First-principles data

Compound	Space group	Functional	Result	experiment
Co2Au	I4/mmm	DFT (PBE)	density 12.98 g/cm³; mean distance to the nearest neighbour 2.506 Å; lattice constant a 2.738 Å; lattice constant c 10.75 Å; mean distance from the Co site to its 12 nearest neighbours 2.634 Å	-
Sn3ZrS2Se6	P3m1, #156	PBE+D3(BJ)	density 5.543 g/cm³; mean distance to the nearest neighbour 2.673 Å; lattice constant a 3.778 Å; lattice constant c 23.88 Å; mean distance from the Zr site to its 6 nearest neighbours 2.641 Å	-
barium calcium tungsten sulfide (BaCaW2S6)	P4/mmm, #123	DFT (PBEsol)	density 5.859 g/cm³; mean distance to the nearest neighbour 2.526 Å; lattice constant a 4.720 Å; lattice constant c 9.383 Å; mean distance from the Ba site to its 12 nearest neighbours 3.390 Å	-
Co3Li2SbO8	R-3m, #166	DFT (PBEsol)	density 5.378 g/cm³; mean distance to the nearest neighbour 1.922 Å; lattice constant a 5.714 Å; lattice constant c 14.43 Å; mean distance from the Sb site to its 6 nearest neighbours 2.017 Å	-
Ge	Ia-3	DFT (PBEsol)	density 5.776 g/cm³; mean distance to the nearest neighbour 2.454 Å; lattice constant a 6.939 Å; shortest distance from Ge to another atom 2.454 Å	density 5846 kg/m³, or 5.846 g/cm³ (δ, cubic, metastable, decompressed from high pressure), a = 6.932 Å
Y2SmO4Cl	P4/mmm, #123	DFT (PBE)	density 5.032 g/cm³; mean distance to the nearest neighbour 2.373 Å; lattice constant a 3.939 Å; lattice constant c 9.094 Å; mean distance from the Sm site to its 8 nearest neighbours 2.444 Å	-
barium titanium niobium selenide (Ba2TiNbSe6)	P-3m1, #164	DFT (PBEsol)	density 5.851 g/cm³; mean distance to the nearest neighbour 2.755 Å; lattice constant a 7.039 Å; lattice constant c 5.883 Å; mean distance from the Se site to its 2 nearest neighbours 2.573 Å	-
copper aluminum dioxide (CuAlO2)	P4/mmm, #123	PBE+D3(BJ)	density 4.848 g/cm³; mean distance to the nearest neighbour 1.959 Å; lattice constant a 3.610 Å; lattice constant c 3.220 Å; mean distance from the Al site to its 4 nearest neighbours 1.805 Å	CuAlO2 (delafossite, R-3m): density 5.06 g/cm³